First-principles data

| Compound | Space group | Case | Method | Calculated band-gap energy [eV] | measured |
|---|---|---|---|---|---|
| TiO2-II | Pbcn | - | DFT-PBE | 2.61 | TiO2 (Pbcn): optical gap 3.18 eV (nanostructure, roughly, taken as an indirect gap, at an unstated temperature, by EELS and diffuse reflectance, on a nanocrystalline powder) |
| (110) chalcopyrite CuAlTe₂ surface | - | 4.2 Å thick film | DFT-HSE06 | 2.49 | bulk CuAlTe2 (I-42d): band gap 2.06 eV |
| Bi₃SbS₂TeSe₃ | Cm, No. 8 | free-standing 2D crystal, number of layers: 1 | DFT (LDA) | 0.73 | - |
| rutile-type ZnF₂ | - | - | HSE06@PBE | 6.06 | band gap 7.0 eV |
| CdHgS2 | P3m1 | - | HSE06@PBE | 1.05 | - |
| PdF4 | I41md | - | HSE06@PBE | 2.82 | - |
| (001) HfTa₂Ge₂Si₄ surface | C222, No. 21 | 20.1 Å thick film | DFT-PBEsol | 0.00 | - |
| NbWTe4 | - | sheet | HSE03 | 0.00 | - |
| wurtzite AlN | P63mc | (11-20) surface, 4.7 Å film | DFT-r2SCAN | 2.49 | bulk AlN (P63mc): band gap 6.23 eV (300 K) |
| Sn3S2Se4 | R3 | - | r²SCAN+D3(BJ) | 1.15 | - |
| M'-YTaO4 | P2/c | (010) surface, 16.6 Å film | DFT-PBEsol | 4.00 | YTaO4 (P2/c): optical gap 5.1 eV (at an unstated temperature, from absorption and luminescence, on a powder) |
| Hf₂NP | R3̄m, No. 166 | - | DFT-PBE | 0.00 | - |